First-principles data

crystal & symmetry & case & experiment & method & remark & result \\
\hline
KNbO3 & Pm-3m & +0.75% biaxial strain in the (001) plane & - & PET-OMAD-S (machine-learned potential) & - & softest optical mode frequency at q = 0 (negative if unstable) -211.0 cm^-1 \\
In2S3 & R-3c & - & volume 21.83 Å³/atom (diffraction) & PET-OMat-S (machine-learned potential) & - & cell volume per atom 22.9 Å³/atom \\
MgSeO4 & Cmcm & on the lattice of MgSO4 & - & PBEsol & - & electron band mass 0.52 m_0 \\
RuCo2PtSi8 & R3m & - & - & PBE & - & cell volume per atom 14.2 Å³/atom \\
ordered Zr0.5Ti0.5TaSi2 & Pmm2 & - & - & PBE & - & enthalpy of formation -0.38 eV atom⁻¹ \\
ordered Mg0.25Cd0.75Se & Amm2 & on the lattice of MgCd3S4 & - & WC & - & electron band mass 0.11 m_0 \\
Na2BiVO6 & R3 & - & - & MACE-MPA-0 (machine-learned potential) & without LO-TO splitting & highest Γ-point phonon frequency 717 cm^-1 \\
Al2S2Se & P-3m1 & - & - & LDA & - & softest optical mode frequency at q = 0 (negative if unstable) -115.3 cm^-1 \\
TiNiSi2 & P4/mmm & +1% biaxial strain in the (001) plane & - & PBEsol & - & lattice parameter along the a axis 3.814 Å; cell length c 3.471 Å; density 5.351 g/cm^3; nearest-neighbor distance averaged over all atoms 2.578 Å; shortest center-to-vertex distance in the Si coordination polyhedron 2.578 Å; maximum distance from Si to its first-shell neighbors 2.697 Å \\
ordered Mg0.5Cd0.5SnO3 & R3 & +0.5% biaxial strain in the (0001) plane & - & SevenNet-0+D3(BJ) (machine-learned potential) & - & elastic strain energy 0.545 meV per atom; average in-plane stress (tensile positive) 1.418 GPa \\
ordered MgGe0.5Si0.5N2 & Pc & -1.5% uniaxial strain along [010] & - & PBE & - & direction-averaged hole mass mh (harmonic mean) 1.721 m_0; elastic strain energy 1.827 meV per atom; stress along the uniaxial loading direction (positive for tension) -3.287 GPa \\
NaLiSO & P3m1 & - & - & SevenNet-0 (machine-learned potential) & - & cell volume per atom 16.5 Å³/atom \\
Ni2Cu3Al & Pm & - & - & PET-OMat-S (machine-learned potential) & - & bulk modulus 152 GPa \\
ordered Zr0.5Ti0.5Cu & Amm2 & -0.8% biaxial strain in the (100) plane & - & EAM (force field) & doubtful: it relaxed to a cell whose proportions differ from the given one's by over 8% & cell volume per atom 15.3 Å³/atom \\
GeZn2O3 & P63mc & - & - & LDA & - & direction-averaged hole mass mh (harmonic mean) 2.757 m_0 \\
Nb2MnFe & P4/mmm & on the lattice of V2MnFe & - & vdW-DF-C09 & - & near-Fermi-level density of states (DOS, window half-width ≈ 0.2 eV) 0.781 states/eV per atom; average electron speed at the Fermi level 3.466 10⁵ m/s; degree of spin polarisation around EF 26.65 %; largest atomic spin magnetic moment 0.510 Bohr magnetons \\
vacancy-ordered double perovskite Cs2TeI6 & - & - & - & PBE0@PBE & - & calculated smallest valence-to-conduction band gap at the same k-point 2.813 eV \\
ordered Sn0.5Ge0.25Si0.25O2 & P2/m & - & - & r2SCAN & - & cell volume per atom 10.3 Å³/atom \\
Ba2Sn2O5S & Pmmm & - & - & MACE-MPA-0 (machine-learned potential) & - & cell volume per atom 16.7 Å³/atom \\
Zn3SSe2 & P3m1 & -0.5% uniaxial strain along [1-100] & - & LDA & - & cell volume per atom 20.7 Å³/atom \\
TlInAsBr & Fmmm & - & - & SCAN & - & near-Fermi-level density of states (DOS, window half-width ≈ 0.2 eV) 0.107 states/eV per atom \\
SrTiO3 & Amm2 & - & SrTiO3 (Pm-3m): electronic permittivity 6.1 (from refractive index squared); SrTiO3 (cubic, Pm-3m): refractive index 2.409 (at 589 nm, synthetic) & PBEsol & - & ε∞ (isotropic average) 5.949; static refractive index n(0) averaged over directions 2.439 \\
Pb4C3Ge & Amm2 & - & - & PBEsol & - & maximum distance from Ge to its first-shell neighbors 2.601 Å \\
As2FeGaO6 & R3 & on the lattice of Sb2FeGaO6 & - & PBE+U & - & largest atomic spin magnetic moment 4.158 Bohr magnetons \\
HfMn3Fe3SiGe5 & P2 & -1.6% biaxial strain in the (100) plane & - & PBEsol & - & maximum distance from Ge to its first-shell neighbors 3.152 Å; out-of-plane strain ε⊥ for the (100) orientation 0.994 % \\
rutile GeO2 & P42/mnm & +2% biaxial strain in the (100) plane, other dimensions held & unstrained GeO2 (rutile, P42/mnm): band gap 4.68 eV (10 K, optical absorption) & GW (G0W0@PBE) & - & calculated smallest valence-to-conduction band gap at the same k-point 2.261 eV \\
Pb2SnS2Se & Imm2 & - & - & PBEsol & - & lattice parameter along the a axis 4.170 Å; lattice parameter b 5.921 Å; cell length c 12.54 Å; density 7.254 g/cm^3; nearest-neighbor distance averaged over all atoms 2.914 Å; shortest center-to-vertex distance in the Pb coordination polyhedron 2.915 Å \\
Co3Cu2 & C2/m & +1.6% biaxial strain in the (100) plane & - & AM05 & - & cell volume per atom 10.8 Å³/atom \\
NaBrF & I4/mmm & at 4.5 GPa & - & LDA & - & volume strain εV -9.196 % \\
ordered LiTa0.5Nb0.5O3 & P4/m & at 8 GPa & - & GW (G0W0@PBE) & - & calculated smallest valence-to-conduction band gap at the same k-point 3.398 eV \\
ordered GaTe0.5Se0.5 & - & two-dimensional structure, +2% uniaxial strain along a shortest lattice vector & - & vdW-DF-cx & doubtful & ionization energy 5.47 eV \\
L10 TiGa & - & -1.2% biaxial strain in the (001) plane & - & PBEsol & without LO-TO splitting & highest Γ-point phonon frequency 275 cm^-1 \\